Computed values

crystal, space group, case, method, remark, result, experimental value
SnTe, R-3m, +0.75% (0001) biaxial strain, optB88-vdW, without LO-TO splitting, highest-frequency Γ mode without LO–TO splitting 157 cm⁻¹, -
YScIn2N4, P4/mmm, +1.2% biaxial strain in the (001) plane, GGA-PBEsol, doubtful, lowest ω_opt(Γ) (< 0 if imaginary) -146.3 cm⁻¹, -
alpha-MgH2, P42/mnm, 3 GPa, GGA-PBEsol, -, G_H 25.50 GPa; Young's modulus (Voigt–Reuss–Hill average) 67.35 GPa; elastic stiffness constant C11 69.44 GPa; elastic stiffness constant C12 62.41 GPa; elastic stiffness constant C13 40.82 GPa, -
YAlN2, C2/m, -, r²SCAN, without LO-TO splitting, highest-frequency Γ mode without LO–TO splitting 820 cm⁻¹, -
FrGe2F5, I4/mmm, -, r2SCAN+SOC, -, effective mass of electrons 2.92 mₑ, -
LaScZn2, Fm-3m, -, PET-OMAD-S (machine-learned potential), -, G_H 19.68 GPa; Young's modulus (Voigt–Reuss–Hill average) 53.26 GPa; elastic stiffness constant C11 72.55 GPa; elastic stiffness constant C12 54.66 GPa; elastic stiffness constant C44 33.10 GPa; Hill-averaged Poisson ratio 0.354, -
MnAu2, Immm, on the lattice of MnPt2, HSE, -, net spin moment 1.45 μB/atom, "unstrained MnAu2 (tetragonal, I4/mmm): saturation moment per atom = 1.13 μB (in a saturating field, field-induced ferromagnetic state, fields up to 300 kOe, pulsed-field magnetization)"
CsRbZnTe, F-43m, -, GGA-PBEsol, -, formation enthalpy -0.48 eV per atom, -
TlInBi2O8, C2/m, -, BEEF-vdW, -, maximum zone-centre phonon frequency ω_max of the modelled cell 613.0 cm⁻¹, -
NbMo2C2, R-3m, -, GGA-PBEsol, -, calculated bandgap 0.00 eV, -
IrCuAl6, P4/mmm, -, GGA-PBEsol, -, lowest ω_opt(Γ) (< 0 if imaginary) 82.75 cm⁻¹; ab-plane electron-phonon resistivity at 300 K 14.18 uOhm cm; e-ph resistivity at 300 K (I ∥ c) 13.04 uOhm cm; electron-phonon coupling strength λ 0.467; electron mean free path at 300 K 8.809 nm, -
TaCoAl5, P4/mmm, -, PET-OMat-S (machine-learned potential), -, elastic stiffness constant C44 70.50 GPa; Hill-averaged Poisson ratio 0.254; longitudinal sound velocity v_l (polycrystalline) 6.041 km s⁻¹; polycrystalline shear wave velocity 3.467 km s⁻¹; Debye temperature (elastic) 460.2 K, -
ordered AlAs0.5Sb0.5, R3m, -, PET-OMat-S (machine-learned potential), -, G_H 31.81 GPa; Young's modulus (Voigt–Reuss–Hill average) 80.28 GPa; elastic stiffness constant C11 102.0 GPa; elastic stiffness constant C12 34.87 GPa; elastic stiffness constant C13 29.40 GPa; elastic stiffness constant C33 114.7 GPa, -
RuNi2Ga3, P4/mmm, -, r²SCAN, -, formation enthalpy -0.37 eV per atom, -
KIrSe2, R3m, -, r²SCAN, -, hole effective mass m_h* harmonically averaged over directions 0.970 mₑ, -
ω-WB2, -, -, OFR2, -, atomic volume 9.1 Å^3/atom, volume = 8.91 Å³/atom (diffraction)